First-principles data

According to vdW-DF-cx, Y₂Co₂RhSi (space group C2/m) has an average DOS within approximately ±0.2 eV of the Fermi level of 0.801 states/eV per atom.
According to r²SCAN+D3(BJ), LuScS2BrCl (space group Pmm2) has a cell volume per atom of 25.3 Å³/atom.
When TiNi (P21/m) is measured, the volume is 13.64 Å³/atom (diffraction). At the HISS level, orthorhombic B19 TiNi shows a cell volume per atom of 13.2 Å³/atom.
At the r²SCAN+D3(BJ)-ATM level, V₃C (space group Cmcm) shows an average DOS within approximately ±0.2 eV of the Fermi level of 0.479 states/eV per atom.